crystal  symmetry  system  lab value  functional  remark  result
KMgBr<sub>3</sub>  Pnma  -  -  r²SCAN+rVV10  -  bulk modulus K 30 GPa
In<sub>4</sub>Sn<sub>2</sub>RuSi<sub>2</sub>O<sub>9</sub>  I4/mmm  -  -  r²SCANh  -  formation energy -1.88 eV atom⁻¹
CuBa2TeO6  C2/m  -  -  r²SCAN+U with independent particles and r²SCAN+U's gap  -  spread of the absorption onset energy E<sub>onset</sub> between polarisations 0.12 eV; high-frequency dielectric constant ε<sub>∞</sub> in the independent-particle approximation 4.37; α at λ = 589 nm 1.13 per μm; theoretical maximum solar cell efficiency for a film 50 nm thick 8.0 %
CaIn<sub>2</sub>O<sub>4</sub>  Fd-3m  -  -  r²SCANh  -  electronic dielectric constant 3.54; frequency of the lowest Γ-point optical mode 96 cm⁻¹; highest Γ-point phonon frequency including LO–TO splitting 609 cm⁻¹
GaRh3O6  Pc  -  -  DFT (r2SCAN)  -  energy above the convex hull of competing phases 26 meV per atom
Na<sub>2</sub>AgSb<sub>2</sub>  C2/m  -  -  Ziman's formula (on r²SCAN's electron-phonon coupling, with PBEsol's spin-orbit correction)  -  phonon-limited TCR at room temperature (r2SCAN, including any SOC correction) 0.342 % per K
CsAlO<sub>2</sub>  P2/m  -  -  r²SCAN0, of the electrons alone, at long wavelengths  -  refractive index anisotropy (Δn) 0.014; RI 1.674
Ag<sub>2</sub>InAlO<sub>4</sub>  P-3m1  -  -  strained cells' levels (r²SCAN, without spin-orbit coupling)  -  conduction-band deformation potential 5.9 eV
Ti<sub>2</sub>NbB<sub>6</sub>  C2/m  -  -  DFT (r2SCAN)  -  magnetic moment 0.00 Bohr magnetons per atom
MoBO3  R-3c  temperature: 300, mass of: Mo, mass: 45.0  -  Boltzmann equation in r²SCAN+U, with Mo's mass set to 45  -  mean relative phonon linewidth at room temperature (BTE, r2SCAN+U, one element's mass changed) 0.51 %; fraction of κ<sub>L</sub> due to wave-like tunneling at room temperature from the r2SCAN+U Boltzmann transport equation with one element's atomic mass altered 0.92 %; 4ph share of the total scattering rate of heat-carrying phonons at room temperature (r2SCAN+U phonon BTE, mass substitution on one element) 5.1 %; phonon MFP at 50% κ<sub>L</sub> accumulation at room temperature from the r2SCAN+U BTE with the atomic mass of one element modified 78.0 nm
CaNb<sub>2</sub>O<sub>6</sub>  P-3  -  CaNb2O6 (Pbcn): highest zone-centre phonon 904 cm⁻¹ (powder, FT-Raman at room temperature)  r²SCAN+U  without LO-TO splitting  top zone-centre optical mode 776 cm⁻¹
NaNbO<sub>3</sub>  Pc  -  NaNbO3 (Pbcm): volume 11.89 Å³/atom (diffraction)  DFT (PBEsol)  -  volume 11.9 Å³/atom
Ag<sub>2</sub>ZnSiTe<sub>4</sub>  I-4  temperature: 300, bands: hse06, carriers: electrons, doping: 19  -  phonons at Γ and the response to a field (r²SCAN)  -  static dielectric constant ε<sub>s</sub> (AMSET input) 11.3; effective polar phonon frequency in energy units 21 meV
Y<sub>4</sub>N<sub>3</sub>S  R-3m  -  -  r²SCAN+rVV10  -  volume 16.0 Å³/atom
Li<sub>2</sub>Hg  P6<sub>2</sub>22  (11-23) slab  -  DFT (r2SCAN)  -  E<sub>surf</sub> 0.64 J m⁻²
(As<sub>2</sub>)(As<sub>4</sub>S<sub>4</sub>)  P-4m2  (111) slab  -  r²SCAN+rVV10  -  E<sub>surf</sub> 0.10 J m⁻²
V<sub>7</sub>SbO<sub>20</sub>  P4/n  -  -  r²SCAN+rVV10, harmonic  -  r2SCAN frequency of the lowest optical mode at Γ (negative values denote imaginary frequencies) 54 cm⁻¹; highest zone-centre mode frequency from r²SCAN, neglecting LO–TO splitting 1047 cm⁻¹; minimum r2SCAN phonon frequency at cell-doubling zone-boundary points (negative if imaginary) 27 cm⁻¹; frequency of the most unstable phonon mode from r2SCAN (negative, or 0 if all modes are stable) 0 cm⁻¹; maximum phonon frequency (r2SCAN) 1047 cm⁻¹; mean vibrational frequency from the r²SCAN functional 408 cm⁻¹
Mo<sub>2</sub>Te<sub>3</sub>Se  P6<sub>3</sub>/mmc  temperature: 300  -  r²SCAN+rVV10  -  maximum directional lattice thermal conductivity at room temperature from the Boltzmann transport equation with r2SCAN 22.23 W/m·K; isotropic average of the lattice thermal conductivity tensor at room temperature without isotopic disorder (phonon Boltzmann equation, r2SCAN meta-GGA) 16.14 W/m·K; fractional four-phonon contribution to the inverse lifetime of heat-carrying phonons at room temperature from Boltzmann transport theory at the r2SCAN level 2.8 %; thermal-conductivity-weighted median phonon mean free path at room temperature from r2SCAN BTE calculations 145.6 nm; a-axis lattice thermal conductivity at room temperature (r2SCAN, phonon BTE) 22.23 W/m·K; b-axis lattice thermal conductivity at room temperature from the Boltzmann transport equation with r2SCAN 22.23 W/m·K
Tb4CuAl12  Im-3m  -  -  anisotropic Eliashberg theory in r²SCAN  -  superconducting transition temperature from anisotropic Eliashberg theory with the r2SCAN functional 0.0 K
Cs4NbInP4  P21212  temperature: 900, bands: hse06, carriers: holes, doping: 19  -  AMSET without the carriers' screening of phonons (r²SCAN's bands fitted to HSE06's, with spin-orbit coupling)  -  AMSET-predicted Seebeck coefficient α at n<sub>h</sub> = 10¹⁹ cm⁻³ and T = 900 K 482 μV K⁻¹; p-type PF_max (AMSET, 900 K) 1.4 μW/(cm K²); p-type PF_max (AMSET, best axis, 900 K) 3.2 μW/(cm K²); ratio of the maximum p-type power factor along the best axis to the worst-axis power factor at the same carrier concentration (AMSET, 900 K) 7.6; p-type zT_max at 900 K for an assumed κ<sub>lat</sub> 0.12
Cs<sub>2</sub>RbBiTe<sub>3</sub>  Pnma  (101) slab  -  r²SCAN+rVV10  -  valence band maximum below the vacuum level 3.97 eV
Ba<sub>2</sub>MoO<sub>5</sub>  Pna2<sub>1</sub>  -  -  DD-RSH-CAM with spin-orbit coupling  -  calculated bandgap energy 5.36 eV
BaW2O6  C2/m  -  -  Boltzmann equation in r²SCAN+U  -  coherence fraction κ<sub>C</sub>/κ<sub>L</sub> at room temperature (r2SCAN+U, BTE) 6.09 %; mean relative phonon linewidth at room temperature (BTE, r2SCAN+U) 2.29 %
Ba<sub>2</sub>HfZrO<sub>6</sub>  Fm-3m  -  -  DFT (r2SCAN)  -  calculated bandgap energy 3.91 eV